Computed values

At the GGA-PBEsol level, ZnMg3O4 in R-3m, #166 shows a bulk modulus of 164 GPa.

At the SevenNet-0 (machine-learned potential) level, ZnRb2SeSO6 in R-3m, #166 shows an energy of formation of -1.44 eV per atom.

According to GGA-PBEsol, Hf2GeSiO8 in I-4 has a static permittivity of 16.1.

At the GGA-PBE level, magnesium manganese(III) oxide in Cmc21, #36 shows a volume of 9.8 Å³ per atom. When MgMn2O4 (I41/amd) is measured, the volume is 10.88 Å³/atom (diffraction).

According to MACE-MPA-0 (machine-learned potential), Sr2CrReO6 in Fm-3m (+1% biaxial strain in the (001) plane, other dimensions held) has an energy relative to the unstrained cell of 2.627 meV/atom and a mean in-plane stress, positive in tension of 3.245 GPa.

According to GGA-PBEsol, FeCuK2Br6 in P4/mmm, #123 has a net moment of 0.43 μB per atom.

At the GW (G0W0@PBE) level, 3C-carborundum (under biaxial strain of -3% in the (001) plane) shows a computed smallest direct gap of 5.595 eV. Experiment gives unstrained SiC (cubic, F-43m) a smallest direct gap of 6.0 eV (300 K).

At the Stillinger-Weber (force field) level, ZnCdTe2 in R3m, #160 shows a volume of 31.0 Å³ per atom.

According to DFT-LDA, an ultrathin sheet of bismuth sulphide (-2% equibiaxial in-plane strain) has a mean electron mass of 0.14 electron masses.

According to GGA-PBEsol, CGSe in P63/mmc, #194 has a volume of 22.4 Å³ per atom. Experimentally, CuGaSe2 (I-42d) has a volume of 21.76 Å³/atom (293 K, diffraction).

According to GGA-PBEsol, AlGa3N4 in P3m1, #156 has a lattice constant a of 3.166 Å, a lattice constant c of 20.56 Å, a density of 5.438 g/cm³, a mean distance to the nearest neighbour of 1.926 Å, a shortest distance from Al to its first shell of neighbours of 1.895 Å and a longest distance from Al to its first shell of neighbours of 1.918 Å.

At the r2SCAN meta-GGA level, CoTiLa2S6 in Fm-3m, #225 (remark: doubtful) shows a density of states within about 0.2 eV of the Fermi level of 0.141 states/eV per atom, a spin polarisation near the Fermi level of 94.08 % and a largest spin moment on one atom of 0.832 μB.